[PBEsol] Bi4PO4I in C2/m, no. 12, (001) biaxial strain, ε = +0.75%: longest O bond length in the first coordination shell = 2.424 Å, out-of-plane strain normal to (001) = -0.567 %
[PBEsol] rock-salt LiCl, (001) biaxial strain, ε = -2% (remark: without LO-TO splitting): ω_max(Γ) = 251 cm-1 [experiment: LiCl (Fm-3m): highest zone-centre phonon = 201 cm⁻¹ (film, far-infrared transmission)]
[PBEsol] SbCrO3 in P4mm, no. 99, at 6 gigapascals: magnetization M = 0.59 μB/atom
[TPSS] TaGaO4 in C2, no. 5: CBM effective mass = 1.02 m₀
[PBE+U] Nb4Eu2Ba3O15 in P-3m1, no. 164: cell length a = 5.812 Å, lattice parameter c = 11.89 Å
[PBEsol] SnZrSe4 in I-4, no. 82, (110) biaxial strain, ε = +4.5%: strain energy E_s = 10.35 meV per atom, mean in-plane stress σ_∥ (positive = tensile) = 1.282 GPa
[PBEsol] Mg2SiO4 in P-3m1, no. 164, (10-10) biaxial strain, ε = -3% (remark: without LO-TO splitting): ω_max(Γ) = 1004 cm-1 [experiment: unstrained Mg2SiO4 (spinel, Fd-3m): highest zone-centre phonon = 837 cm⁻¹ (powder, micro-Raman)]
[MACE-MPA-0 (machine-learned potential)] ZnMg3O4 in C2/m, no. 12, ordered C2/m structure with 46% unlike-atom pairs: E_f = -2.49 eV per atom
[PBEsol] Ga4In3P7 in R3m, no. 160: E_f = -0.28 eV per atom
[PET-MAD-S 1.6 (machine-learned potential)] CuPt-ordered Ga2PAs, (0001) biaxial strain, ε = +1.5%: average volume per atom = 22.0 A^3/atom
[optB88-vdW] InAg in Pm-3m, no. 221: density of states within about 0.2 eV of the Fermi energy = 0.403 states/eV per atom, average band velocity magnitude at E_F = 12.01 10⁵ m/s, relative energy vs. the P4/mmm polymorph = 17.25 meV per atom
[PBE+D3] Na3Sb in Pmm2, no. 25 (remark: doubtful): density of states within about 0.2 eV of the Fermi energy = 0.228 states/eV per atom, average band velocity magnitude at E_F = 6.577 10⁵ m/s
[mBJ] MgTaNbO6 in P42nm: hole eff. mass (directional harmonic avg.) = 2.198 m₀
[SevenNet-l3i5 (machine-learned potential)] Rh2Ru3 in C2/m, no. 12: average volume per atom = 14.0 A^3/atom
[revPBE] Ti2Zr3N5 in C2/m, no. 12 (remark: doubtful: it includes the strain energy of another functional's geometry): E_f = -1.75 eV per atom
[PBE+D3(BJ)] SrBaO20 in P422, no. 89, uniaxial [110] strain of -1%: cell length a = 5.711 Å, lattice parameter c = 9.135 Å, ρ = 3.038 g/cc, avg. NN distance r_NN = 1.399 Å, minimum distance from O to its nearest neighbors = 1.233 Å, longest O bond length in the first coordination shell = 1.277 Å
[MACE-MPA-0 (machine-learned potential)] NiCo3Si8 in C2/m, no. 12, (001) biaxial strain, ε = +1%: strain energy E_s = 1.927 meV per atom, mean in-plane stress σ_∥ (positive = tensile) = 2.328 GPa
[PET-MAD-S 1.6+D3(BJ) (machine-learned potential)] Mo2S3Se in P3m1, +1.2% uniaxial strain along [1-100]: average volume per atom = 18.6 A^3/atom
[PET-OMat-S (machine-learned potential)] AlAuCu2 in Fm-3m, no. 225 (remark: without LO-TO splitting): ω_max(Γ) = 225 cm-1
[LAK] Mn2Sb in P4/nmm, no. 129, non-spin-polarized: calculated E_g = 0.00 eV
[PBE0@PBE] orthorhombic ZnCl2, uniaxial [010] strain of -2.4%: calculated lowest direct bandgap = 6.397 eV
[LDA] Ag4AsI in I4/mmm, on the lattice of Na4AsI: density of states within about 0.2 eV of the Fermi energy = 0.329 states/eV per atom
[rSCAN] HfGe in Cmcm, no. 63: density of states within about 0.4 eV of the Fermi energy = 0.300 states/eV per atom
[HSEsol] Ga2InAl5Sb2As6 in Pm, no. 6, uniaxial [010] strain of -1%: calculated lowest direct bandgap = 1.345 eV